Volume, by material and method

### Ti8O15 (P-1)
| source | value | notes |
|---|---|---|
| lab | 10.52 Å³/atom | diffraction |
| lab | 10.51 Å³/atom | diffraction |
| r2SCAN+U | 10.62 Å³/atom | calculated |
| r2SCAN | 10.52 Å³/atom | calculated |

### ZnVO(SeO3)2 (P21/c)
| source | value | notes |
|---|---|---|
| lab | 14.12 Å³/atom | 293 K, diffraction |
| r2SCAN+U | 14.11 Å³/atom | calculated |

### C10H12N4O5S (P1)
| source | value | notes |
|---|---|---|
| lab | 9.57 Å³/atom | 293 K, diffraction |
| MACE-MPA-0+D3(BJ) (machine-learned potential) | 10.16 Å³/atom | calculated |
| r2SCAN+rVV10 | 9.14 Å³/atom | calculated |
| r2SCAN+D3(BJ) | 9.229 Å³/atom | calculated |
| HSE06+D3 | 9.339 Å³/atom | calculated |
| rVV10 | 9.3 Å³/atom | calculated |

### C8H12CuN18O6 (P-1)
| source | value | notes |
|---|---|---|
| lab | 9.85 Å³/atom | 100 K, diffraction |
| r2SCAN+rVV10 | 9.51 Å³/atom | calculated |

### Ba2BiFeS5 (Pnma)
| source | value | notes |
|---|---|---|
| lab | 26.52 Å³/atom | 293 K, diffraction |
| HSE06 | 27.31 Å³/atom | calculated |
| LDA | 23.98 Å³/atom | calculated |
| PBE | 27.3 Å³/atom | calculated |
| PBE0 | 27.3 Å³/atom | calculated |
| RPBE | 29.07 Å³/atom | calculated |

### NaBa3RuO6 (R-3c)
| source | value | notes |
|---|---|---|
| lab | 15.91 Å³/atom | diffraction |
| r2SCAN | 16.03 Å³/atom | calculated |

### C6I6 (P21/c)
| source | value | notes |
|---|---|---|
| lab | 25.07 Å³/atom | 100 K, diffraction |
| r2SCAN+D3(BJ) | 25.43 Å³/atom | calculated |
| r2SCAN+D3(BJ)-ATM | 25.68 Å³/atom | calculated |
| PET-OMAD-S+D3(BJ) (machine-learned potential) | 22.35 Å³/atom | calculated |
| MACE-MPA-0+D3(BJ) (machine-learned potential) | 24.86 Å³/atom | calculated |
| HSE06+D3 | 26.98 Å³/atom | calculated |

### La2Ni3 (Cmce)
| source | value | notes |
|---|---|---|
| lab | 19.68 Å³/atom | diffraction |
| LDA | 17.9 Å³/atom | calculated |
| PBEsol | 18.28 Å³/atom | calculated |
| PET-OMat-S (machine-learned potential) | 19.22 Å³/atom | calculated |
| r2SCAN+rVV10 | 18.64 Å³/atom | calculated |
| r2SCAN | 18.95 Å³/atom | calculated |

### K2PdBr4 (P4/mmm)
| source | value | notes |
|---|---|---|
| lab | 33.79 Å³/atom | diffraction |
| LDA | 29.93 Å³/atom | calculated |
| PBEsol | 33.1 Å³/atom | calculated |
| revPBE | 38.28 Å³/atom | calculated |
| r2SCAN | 34.05 Å³/atom | calculated |
| r2SCAN+rVV10 | 32.55 Å³/atom | calculated |

### L12 ZrRh3 (Pm-3m)
| source | value | notes |
|---|---|---|
| lab | 15.06 Å³/atom | diffraction |
| lab | 14.68 Å³/atom | diffraction |
| lab | 15.14 Å³/atom | diffraction |
| LDA | 14.58 Å³/atom | calculated |
| revTPSS | 14.96 Å³/atom | calculated |
| r2SCAN | 15.17 Å³/atom | calculated |
| HSE06 | 14.95 Å³/atom | calculated |
| PBEsol | 14.88 Å³/atom | calculated |

### NpOS (P4/nmm)
| source | value | notes |
|---|---|---|
| lab | 16.23 Å³/atom | diffraction |
| lab | 16.08 Å³/atom | 100 K, diffraction |
| MACE-MPA-0 (machine-learned potential) | 16 Å³/atom | calculated |
| r2SCAN | 16.36 Å³/atom | calculated |
| PBEsol | 15.4 Å³/atom | calculated |

### LaAgP4O12 (P21/c)
| source | value | notes |
|---|---|---|
| lab | 13.50 Å³/atom | diffraction |
| r2SCAN | 13.57 Å³/atom | calculated |